DFT results

Formula & Space group & measured & Theory & Energy of formation [eV/atom] \\
\hline
Sn$_{2}$S$_{3}$ & R$\bar{3}$m, no. 166 & Sn2S3 (Pnma): formation enthalpy -254.5 kJ/mol (powder, 298 K, Knudsen effusion mass loss) & RPA@r2SCAN & -0.49 \\